Computed values

With PET-OMat-S (machine-learned potential), we obtain for IrCo₂Ni (P6̄m2, #187) an elastic modulus C44 of 85.28 GPa, a Poisson's ratio (Hill) of 0.281, a polycrystalline P-wave velocity of 5.198 km s⁻¹, a v_t (polycrystal) of 2.871 km s⁻¹ and a θ_D from the mean sound velocity of 415.0 K.

Calculations on Ba3In2O6 (I4/mmm) (-1.2% uniaxial strain along [001]) with GGA-PBEsol yield a volume per atom of 17.0 Å^3/atom. Experimentally, unstrained Ba3In2O6 (I4/mmm) has a volume of 17.33 Å³/atom (diffraction).

Calculations on CsAu₃S₂ (P3̄m1, #164) with MACE-MPA-0 (machine-learned potential) yield a volume per atom of 33.9 Å^3/atom. Measurements on it find a volume of 28.11 Å³/atom (diffraction).

With SevenNet-0 (machine-learned potential), we obtain for Ca₂ZrTiO₆ (P4mm, #99) a volume per atom of 14.2 Å^3/atom.

Calculations on KLiTa₂O₆ (R3, #146) (ε_biax = -0.75% in the (0001) plane) with r²SCAN yield a volume per atom of 12.2 Å^3/atom.

With PBE+rVV10L, we obtain for Ga2TeSe (P-6m2) (P-6m2 order with 35% unlike pairs) (remark: doubtful: it includes the strain energy of another functional's geometry) a formation energy of -0.41 eV/atom.

Calculations on Al₃PAs₂ (P6₃mc, #186) with revPBE yield a calculated energy band gap of 1.69 eV.

With GGA-PBEsol, we obtain for SnSiC₂ (R3m, #160) a bulk modulus B_0 of 169 GPa.

Calculations on CaZn2O3 (C2) with GGA-PBEsol yield a ρ of 4.541 g/cm³, a mean nearest-neighbor separation of 2.011 Å, a unit-cell parameter a of 10.53 Å, a b-axis length of 4.822 Å, a unit cell dimension c of 6.651 Å and a conventional-cell β of 108.6 °.

Calculations on ThB₆ (Pm3̄m, #221) with MACE-MPA-0 (machine-learned potential) yield a lowest optical-branch frequency at the BZ center (negative for an imaginary mode) of 130.8 cm^-1.

Calculations on Ge₁₃C₃ (Cm, #8) with GGA-PBEsol yield a ⟨d_NN⟩ (C site, 4-fold coordination) of 2.104 Å.

With GGA-PBE, we obtain for ScTaH2 (Pmmm) (+1.5% biaxial strain in the (001) plane) a density of states within about 0.2 eV of the Fermi energy of 0.401 states/eV per atom and a mean Fermi speed of 3.495 10⁵ m/s.

With GGA-PBE, we obtain for InSe (Fm3̄m, #225) (constrained to the InTe lattice) a mean nearest-neighbor separation of 3.143 Å and a ⟨d_NN⟩ (Se site, 6-fold coordination) of 3.143 Å.

Calculations on InNbS₂Se₂ (Pm, #6) (ε_[001] = -0.75%, uniaxial) with rev-vdW-DF2 yield a density of states within about 0.2 eV of the Fermi energy of 0.232 states/eV per atom, a ΔE vs. the undeformed cell of 0.373 meV/atom and a uniaxial stress σ (positive in tension) of -0.365 GPa.

With r²SCAN+D3(BJ), we obtain for Ga₂AlN₃ (P3m1, #156) (ε_[112̄0] = +3%, uniaxial) a hole effective mass m_h* harmonically averaged over directions of 0.486 m0, a ΔE vs. the undeformed cell of 8.821 meV/atom and a uniaxial stress σ (positive in tension) of 8.503 GPa.

Calculations on α-Ga₄GeO₈ (C2/m, #12) with GGA-PBEsol yield a m_e* of 0.26 m0.

With r²SCAN, we obtain for K₃NbO₈ (I4̄2m, #121) (ε_biax = +2.4% in the (100) plane) a volume per atom of 15.5 Å^3/atom.

Calculations on CdZnS₂ (R3m, #160) with HSE06@PBE yield a calculated energy band gap of 2.37 eV.

Calculations on Ga₂ScB₃As₆ (P3m1, #156) with DFT-LDA yield a calculated energy band gap of 0.00 eV.

Calculations on Sr₂MgWO₆ (Fm3̄m, #225) with revTPSS yield a calculated energy band gap of 2.77 eV. As measured, Sr2MgWO6 (I4/m) has an optical gap of 3.6 eV (onset of absorption, approximate).

Calculations on CSi₃ (P3m1, #156) ([0001] axis strained by +1%, remaining dimensions unchanged) with Tersoff (force field) (remark: without LO-TO splitting) yield a top zone-centre optical mode of 841 cm^-1.

Calculations on Pb₂HfRuO₆ (Fm3̄m, #225) (ε_[110] = +0.75%, uniaxial) with GGA-PBEsol yield a volume per atom of 12.9 Å^3/atom.

Calculations on Sr2InSbS6 (Pmm2) with GGA-PBE (remark: doubtful: it includes the strain energy of another functional's geometry) yield a formation energy of -0.88 eV/atom.

With r²SCAN, we obtain for LaNiSnH₂ (P6₃/mmc, #194) a calculated energy band gap of 0.00 eV.

Calculations on Li4Fe3NiO8 (R-3m) with r²SCAN (remark: doubtful) yield a density of states within about 0.4 eV of the Fermi energy of 0.247 states/eV per atom and a spin polarization around the Fermi energy of 98.89 %.

With r²SCAN, we obtain for PaBr₄ (I4₁/amd, #141) (remark: without LO-TO splitting) a top zone-centre optical mode of 198 cm^-1.

Calculations on Ti₂N₂O (Cc, #9) with GGA-PBE yield a volume per atom of 10.6 Å^3/atom.

With GGA-PBEsol, we obtain for a sheet of Sc₂Te₃ a mean 2D Young's modulus of 65.25 N/m.

Calculations on SrCaCd₄Sb₄ (P3̄m1, #164) with MACE-MPA-0 (machine-learned potential) yield a volume per atom of 30.5 Å^3/atom.

Calculations on a sheet of Ta₂W₂MoS₁₀ with r²SCAN+SOC (remark: doubtful: it includes the strain energy of another functional's geometry) yield a formation energy of -1.03 eV/atom.

With GGA-PBEsol, we obtain for TaN (P6̄m2, #187) (constrained to the WN lattice) a density of states within about 0.2 eV of the Fermi energy of 0.032 states/eV per atom, a G_H of 296.1 GPa, an E_Hill of 729.7 GPa, an elastic modulus C11 of 822.7 GPa, an elastic modulus C12 of 292.9 GPa and an elastic modulus C13 of 224.8 GPa. When unstrained TaN (ε, P-62m) is measured, the Young's modulus is 575.65 GPa (293 K).

Calculations on WRe₃O₁₂ (Pmm2, #25) with rev-vdW-DF2 yield a ρ of 7.762 g/cm³, a mean nearest-neighbor separation of 1.821 Å, a unit-cell parameter a of 3.773 Å, a b-axis length of 3.788 Å, a unit cell dimension c of 13.99 Å and a ⟨d_NN⟩ (Re site, 5-fold coordination) of 1.886 Å.